Calculated properties

* FeB2O4F (space group #1): PBE+U magnetic moment 0.21 μB/atom
* RbNa7Fe2O6 (space group C2/m): r2SCAN magnetic moment 0.50 μB/atom
* copper nickel tin sulfide (space group #82): PBE magnetic moment 0.13 μB/atom
* ruthenium tungsten oxide RuWO5 (space group #107): PBEsol magnetic moment 0.12 μB/atom
* HgMn (space group P4/mmm), on the lattice of PtMn: PBEsol magnetic moment 0.00 μB/atom
* α-BFO, external pressure of 10 GPa: PBEsol+U magnetic moment 0.00 μB/atom [expt.: BiFeO3 (perovskite): saturation moment per atom 0.01 μB (in a saturating field, 5 K, weak ferromagnetism of canted antiferromagnet, epitaxial film, SQUID magnetometry)]
* bcc iron (space group #229): PBE magnetic moment 2.09 μB/atom [expt.: saturation moment per atom 2.2 μB (bulk)]
* lanthanum chromium aluminum oxide La2CrAlO6 (space group #148): PBEsol magnetic moment 0.30 μB/atom
* Cd2Ni2OF6 (space group #227): r2SCAN magnetic moment 0.00 μB/atom
* tantalum ruthenium oxide TaRuO4 (space group #65): PBE magnetic moment 0.16 μB/atom
* lead manganese vanadium oxide PbMn3V4O12 (space group #204): LDA magnetic moment 0.92 μB/atom
* strontium chromium arsenide SrCr2As2 (space group #139), under uniaxial strain of +1.2% in the [001] direction: r2SCAN (remark: doubtful: it relaxed to a cell whose proportions differ from the given one's by over 8%) magnetic moment 0.00 μB/atom
* Pr-Sc-Ag-Zn compound PrScAgZn (space group #99): r2SCAN magnetic moment 0.65 μB/atom
* Sr2GeCrO6 (space group #164): HSE03 magnetic moment 0.20 μB/atom
* copper diselenite (space group #15): rev-vdW-DF2 (remark: not the ground state) magnetic moment 0.12 μB/atom
* Mo3VS4Se4 (space group #156): rSCAN magnetic moment 0.08 μB/atom
* RbMnTe2 (space group I-4m2), +3% biaxial strain in the (001) plane, other dimensions held: LDA magnetic moment 1.00 μB/atom
* strontium titanium manganese oxide Sr2TiMnO6 (space group #123), external pressure of 4 GPa: HSE06 (remark: not the ground state) magnetic moment 0.30 μB/atom
* Gd-La-Ag-Sn compound GdLaAg4Sn4 (space group #99), +2% biaxial strain in (110), no Poisson relaxation: PBEsol magnetic moment 0.69 μB/atom
* Sr2GeMnO6 (space group #164): PBE (remark: not the ground state) magnetic moment 0.30 μB/atom
* Co-Hg-Al compound Co6Hg3Al2 (space group #193): PBE magnetic moment 0.86 μB/atom
* Mn3SeO6 (space group #146): r²SCAN+rVV10 magnetic moment 0.70 μB/atom
* HfVS2Se2, atomically thin sheet: AM05 magnetic moment 0.17 μB/atom
* ruthenium chromium oxide RuCr2O6 (space group #136): r2SCAN magnetic moment 0.00 μB/atom
* rubidium cobalt nickel fluoride RbCoNiF6 (space group #74): r2SCAN magnetic moment 0.22 μB/atom
* Fe-Co-Ni compound Fe6Co5Ni (space group #65), +1% (001) biaxial strain: r2SCAN magnetic moment 2.34 μB/atom
* iron orthoniobate (space group #65), alternating spin-up and spin-down (110) planes: LAK magnetic moment 0.00 μB/atom
* Hf-Mn-Cu-Bi compound Hf2Mn3CuBi3 (space group #193): PBE magnetic moment 1.10 μB/atom
* ruthenium manganese oxide RuMnO4 (space group #12): PBE+U magnetic moment 0.50 μB/atom
* magnesium cadmium manganese sulfide MgCd2MnS4 (space group #6): PBEsol magnetic moment 0.62 μB/atom
* LiFePO4 (space group I-4), spins alternating (101) planes: PBE magnetic moment 0.00 μB/atom [expt.: LiFePO4 (orthorhombic olivine, Pnma): saturation moment per atom 0.6286 μB (single crystal, in a saturating field, 5 K, pulsed-field magnetization)]
* Mn-Mg-In compound MnMg2In (space group #225): PBEsol magnetic moment 0.97 μB/atom